| compound | space group | case | theory | remark | computed smallest direct gap [eV] | experiment |
|---|---|---|---|---|---|---|
| Ba3Sr4O7 | Immm | uniaxially strained by -3.6% along [001] | PBEsol0+SOC | - | 4.374 | - |
| MgIn2SnN4 | I-42m | - | PBEsol | - | 0.301 | - |
| Li2Ta2SeS3 | P3m1 | +1.5% [1-100] uniaxial strain, lateral dimensions fixed | optB88-vdW | - | 1.253 | - |
| alpha-cristobalite GeO2 | P41212 | +2% biaxial strain in the (110) plane | r²SCAN+D3(BJ)-ATM | - | 4.202 | unstrained GeO2 (rutile, P42/mnm): band gap 4.68 eV |
| Sn2S3Se | Imm2 | - | HSE06 | - | 1.585 | - |
| K4ZnSb2 | R-3m | - | DD-RSH-CAM | - | 1.884 | - |
| Pb2Ti3O8 | C2/m | (010) biaxial strain, ε = +1.5% | LDA | - | 1.634 | - |
| Li4CuNBrCl | Imm2 | +1% equibiaxial strain in (010), other strain components zero | PBEsol | - | 1.158 | - |
| KLiTe | P4/nmm | - | LC-ωPBE | - | 7.842 | - |
| GaB2P3 | P3m1 | - | GW (G0W0@r²SCAN) | - | 2.131 | - |
| Pb6S3SeTe2 | C2/m | +5.4% shear, axes [010] and [100] | mBEEF | - | 0.756 | - |
| LuNbO4 | P2/c | - | r2SCAN | - | 4.077 | - |
| NaRhSe2 | R3m | - | HSE06 | - | 1.939 | - |
| RbK2TlI4 | P2/m | - | DD-RSH-CAM | - | 5.513 | - |
| Cl | R-3m | - | HSE06+D3 | doubtful: two programs disagree under rVV10 | 3.642 | - |
| PbCd2S2Se | Cmc21 | - | DD-r²SCANH | - | 3.237 | - |
| zincblende MgSe | - | (110) biaxial strain, ε = -0.75% | PBEsol | - | 2.514 | unstrained MgSe (zinc blende, F-43m): band gap 4.05 eV (300 K) |
| Sc3InN4 | P4/mmm | +1.5% uniaxial strain along [001], other dimensions held | HSEsol | - | 1.319 | - |
| In2GaAlO6 | P-6m2 | (0001) biaxial strain, ε = +2.4% | mTASK | - | 3.686 | - |
| Rb2PoCl6 | I4/m | - | optB86b-vdW | - | 3.374 | - |
| K2Li2TiSe4 | C222 | +0.75% shear, axes [100] and [001] | PBEsol | - | 1.660 | - |
| InAlN2 | R3m | +1.6% equibiaxial strain in (10-10), other strain components zero | DD-RSH-CAM | - | 1.819 | Al0.5In0.5N (alloy, wurtzite, P63mc): optical gap 2.56 eV (film, sputtered on sapphire, degenerate n-type 10^20-10^21 cm-3, Burstein-Moss shifted) |
| BN | F-43m | +1% equibiaxial strain in (111), other strain components zero | mTASK | - | 10.85 | BN (hexagonal (layered), P63/mmc): smallest direct gap 6.42 eV (film, 300 K, photocurrent excitation spectroscopy) |
| In2Te5 | I4/m | - | HSE06 | - | 1.730 | - |